DFT results

DFT-r2SCAN run on La2WO6 in Pmn21, -2.25% biaxial strain in the (001) plane, other dimensions held finished: calculated band-gap energy = 3.35 eV
DFT-PBEsol run on LaPt in P63/mmc finished: formation energy = -1.05 eV per atom; vs measured: LaPt (Cmcm): formation enthalpy -199 kJ/mol (298 K, high temperature calorimetry)
r²SCAN+SOC run on CeMnFeGe2 in I-4m2 finished: DOS near EF (about ±0.2 eV) = 0.948 states/eV per atom, highest spin magnetic moment among all atomic sites = 3.148 μB, largest orbital moment magnitude on any atom = 0.093 μB
MACE-MPA-0 (machine-learned potential) run on K5PtAuO2 in P4/mmm finished: G_Hill = 10.75 GPa, Young's modulus (Voigt–Reuss–Hill average) = 27.31 GPa, elastic constant C11 = 34.11 GPa, elastic constant C12 = 6.69 GPa, elastic constant C13 = 10.22 GPa, elastic constant C33 = 64.73 GPa
MACE-MPA-0 (machine-learned potential) run on WNiP in P-62m, ε_[0001] = -2.4%, uniaxial finished: V/N = 12.2 Å^3/atom
DFT-r2SCAN run on FeSbSe in P21/c finished: V/N = 18.0 Å^3/atom
DFT-HSE06 run on CdZn5Se4Te2 in P31m, -0.8% isotropic strain within the (0001) plane finished: unit cell dimension a = 7.178 angstrom, unit-cell parameter c = 6.898 angstrom, density ρ = 5.450 g/cc, average nearest-neighbor distance = 2.507 angstrom, minimum first-shell distance around Se = 2.451 angstrom, longest Se bond length in the first coordination shell = 2.667 angstrom
MACE-MPA-0 (machine-learned potential) run on monoclinic lanthanum tantalate in P21/c finished: V/N = 14.0 Å^3/atom; vs measured: volume 13.58 Å³/atom (diffraction)
DFT-PBEsol run on ZnV2O4 in I41/amd, +3% isotropic strain within the (001) plane finished: DOS near EF (about ±0.4 eV) = 0.696 states/eV per atom, highest spin magnetic moment among all atomic sites = 1.523 μB, strain energy per atom = 13.46 meV atom⁻¹, mean in-plane stress σ∥ (positive = tensile) = 6.926 GPa; vs measured: unstrained ZnV2O4 (I41/amd): ordered moment 0.65 μB (for V, 1.8 K, neutron powder diffraction)
HSE06+D3 run on bcc SF6 in Im-3m (remark: doubtful: two programs disagree under rev-vdW-DF2) finished: unit cell dimension a = 5.768 angstrom; vs measured: a = 5.89 Å (190 K, neutron powder diffraction)
DFT-PBEsol run on SrMnPtAs2 in F222 finished: density ρ = 8.187 g/cc, average nearest-neighbor distance = 2.646 angstrom, unit cell dimension a = 5.821 angstrom, lattice constant b = 5.830 angstrom, unit-cell parameter c = 11.65 angstrom, mean distance d_avg of the 4 nearest atoms from the Pt site = 2.487 angstrom
DFT-r2SCAN run on Ag4Al3 in I4mm, -1.2% biaxial strain in the (001) plane finished: unit cell dimension a = 2.822 angstrom, unit-cell parameter c = 28.88 angstrom, density ρ = 7.396 g/cc, average nearest-neighbor distance = 2.811 angstrom, minimum first-shell distance around Ag = 2.794 angstrom, longest Ag bond length in the first coordination shell = 2.960 angstrom